compound & symmetry & system & theory & remark & result & experimental value \\
\hline
Ba2ZrPdO6 & Fm-3m & - & r²SCAN+rVV10 & doubtful: it includes the strain energy of another functional's geometry & energy of formation -2.75 eV/atom & - \\
STa$_{6}$Te$_{3}$ & Amm2, #38 & - & r²SCAN+D3(BJ) & without LO-TO splitting & top optical phonon 306 cm-1 & - \\
SZn & P4$_{2}$/mnm, #136 & - & PBEsol+D3(BJ) & - & volume 19.7 Å³/atom & SZn (P63mc): volume 19.81 Å³/atom (diffraction) \\
LaSr$_{4}$ & R$\bar{3}$m, #166 & - & PET-OMAD-S (machine-learned potential) & - & lowest optical phonon at the zone centre (negative if imaginary) 71.13 cm⁻¹ & - \\
Cu$_{3}$InMg$_{4}$ & P4/mmm, #123 & - & GGA-PBEsol & - & energy of formation -0.04 eV/atom & - \\
In$_{4}$Ni & Pm$\bar{3}$m, #221 & - & HSEsol & - & calculated band gap 0.00 eV & - \\
HfZn$_{3}$Zr$_{2}$ & P4/mmm, #123 & - & HSE & without LO-TO splitting & top optical phonon 198 cm-1 & - \\
Ga3P2As & I-4m2 & -3% biaxial strain in the (001) plane & PET-OMat-S (machine-learned potential) & - & volume 21.0 Å³/atom & - \\
FeCu4S4 & I-42m & at 1.5 GPa & GGA-PBEsol & - & volume 15.8 Å³/atom & - \\
Br$_{6}$CsHgY & P312, #149 & at 1 GPa & DD-r²SCANH & - & calculated smallest direct gap 4.523 eV & - \\
AlNSiTi & P6$_{3}$mc, #186 & - & HSE & - & calculated band gap 0.00 eV & - \\
InGaS2 & R3m & +0.5% uniaxial strain along [0001] & r²SCAN+D3(BJ) & - & volume 24.0 Å³/atom & - \\
HfNb2VC4 & P4/mmm & - & r²SCAN+SOC & - & energy of formation -0.71 eV/atom & - \\
BaGeSi$_{2}$Zn & I$\bar{4}$m2, #119 & - & HSE03 & - & calculated band gap 0.00 eV & - \\
Al$_{4}$NbRu$_{5}$ & P4/mmm, #123 & - & GGA-PBEsol & - & volume 13.7 Å³/atom & - \\
CuO$_{3}$Sr$_{2}$ & Immm, #71 & uniaxial [001] strain of +1% & r²SCAN & - & longest distance from Cu to its first shell of neighbours 1.958 Å; mean transverse strain -0.283 % & - \\
BRu & Immm, #71 & - & r²SCAN & - & volume 10.3 Å³/atom & - \\
C$_{2}$Fe$_{2}$La & I4/mmm, #139 & +3% biaxial strain parallel to (001) & r²SCAN & - & calculated band gap 0.00 eV & - \\
GeSiTi$_{2}$Zr$_{2}$ & Imma, #74 & - & vdW-DF-cx & doubtful: it includes the strain energy of another functional's geometry & energy of mixing from ZrTiSi and ZrTiGe in the P4/nmm structure 0.367 meV/atom & - \\
InIr$_{2}$Ti & P4/mmm, #123 & cell parameters taken from ScIr$_{2}$In & r²SCAN & - & density of states within about 0.2 eV of the Fermi level 0.596 states/eV per atom; mean Fermi velocity 3.566 10⁵ m/s; Drude plasma energy (mean over directions) 3.977 eV; Drude plasma energy (in the basal plane) 1.548 eV; Drude plasma energy (along c) 6.531 eV; resistivity times mean free path, ρλ (mean over directions) 16.19 10⁻¹⁶ Ω m² & - \\
CoHf$_{2}$V$_{3}$ & R$\bar{3}$m, #166 & uniaxial [11$\bar{2}$0] strain of -2% & r²SCAN & - & mean transverse strain 0.695 % & - \\
PdIn2 & Fm-3m & - & GGA-PBEsol & - & density of states within about 0.2 eV of the Fermi level 0.374 states/eV per atom; mean Fermi velocity 11.70 10⁵ m/s; shear modulus (Hill average) 27.42 GPa; Young's modulus (Hill average) 74.75 GPa; elastic constant C11 125.0 GPa; elastic constant C12 74.21 GPa & - \\
SnSi7 & Amm2 & +0.75% uniaxial strain along [001] & PET-MAD-S 1.6 (machine-learned potential) & - & volume 21.9 Å³/atom & - \\
AlCdN$_{3}$Si & P2$_{1}$, #4 & - & PET-MAD-S 1.6 (machine-learned potential) & - & shear modulus (Hill average) 102.9 GPa; Young's modulus (Hill average) 261.8 GPa; Poisson's ratio (Hill average) 0.272; longitudinal speed of sound in a polycrystal 8.021 km/s; transverse speed of sound in a polycrystal 4.487 km/s; elastic Debye temperature 661.8 K & - \\
Cu$_{2}$HgSSe$_{3}$Si & Cm, #8 & - & HSE & - & calculated smallest direct gap 1.164 eV; hole mass (harmonic mean over directions) 0.330 m_e & - \\
GaN$_{4}$PZn$_{2}$ & I$\bar{4}$, #82 & +3% biaxial strain parallel to (001) & PET-MAD-S 1.6 (machine-learned potential) & - & energy relative to the unstrained cell 13.93 meV/atom; mean in-plane stress, positive in tension 6.815 GPa & - \\
rhombohedral GeTe & - & - & mBEEF & - & calculated smallest direct gap 0.502 eV & - \\
V3AgCu & I4mm, No. 107 & - & PET-OMat-S (machine-learned potential) & - & shear modulus (Hill average) 44.27 GPa; Young's modulus (Hill average) 120.6 GPa; elastic constant C11 217.7 GPa; elastic constant C12 116.6 GPa; elastic constant C13 119.8 GPa; elastic constant C33 174.3 GPa & - \\
Ba2Mg4Se5S & C2 & - & PET-OMat-S (machine-learned potential) & - & energy of formation -1.50 eV/atom & - \\
TiRhAu & C2/c & on the lattice of TiRhCu & vdW-DF-C09 & - & density of states within about 0.2 eV of the Fermi level 0.445 states/eV per atom & - \\
In2PdNi & P4/mmm & - & PET-OMat-S (machine-learned potential) & - & lowest optical phonon at the zone centre (negative if imaginary) 51.05 cm⁻¹ & - \\
CuRuZr$_{4}$ & Cmmm, #65 & +1% biaxial strain parallel to (100) & r²SCAN & - & volume 19.4 Å³/atom & - \\